Computed values

formula, space group, system, method, remark, result, experimental value
PdNiYb2Sb2, P-4m2, -, PBEsol, -, softest optical mode frequency at q = 0 (negative if unstable) 65.93 cm^-1, -
Sc2AgLi, Cmcm, on the lattice of Sc2AgZn, LAK, -, D(E) averaged from about 0.2 eV below to about 0.2 eV above EF 0.852 states/eV per atom, -
Pd5YSe, P4/mmm, fixed YPd5Te cell, HSEsol, -, D(E) averaged from about 0.2 eV below to about 0.2 eV above EF 0.373 states/eV per atom, -
CuHfZr, I4mm, -, PET-OMat-S (machine-learned potential), without LO-TO splitting, maximum zone-center phonon frequency (no LO-TO splitting) 190 cm^-1, -
CdCu2GeTe4, I-4, "-4.5% equibiaxial strain in (001), other strain components zero", HSE06, -, computed minimum direct band gap 0.696 eV, -
NiSi2, Fm-3m, +1.5% biaxial strain in the (001) plane, PBEsol, -, volume 13.2 Å³/atom, unstrained NiSi2 (Fm-3m): volume 13.17 Å³/atom (diffraction)
NdScOS2, P4/nmm, -, r2SCAN, -, D(E) averaged from about 0.2 eV below to about 0.2 eV above EF 0.953 states/eV per atom; degree of spin polarisation around EF 96.39 %; maximum local spin moment 2.650 μ_B, -
Au2AlF5, Immm, -, PET-MAD-S 1.6 (machine-learned potential), -, heat of formation -2.13 eV/atom, -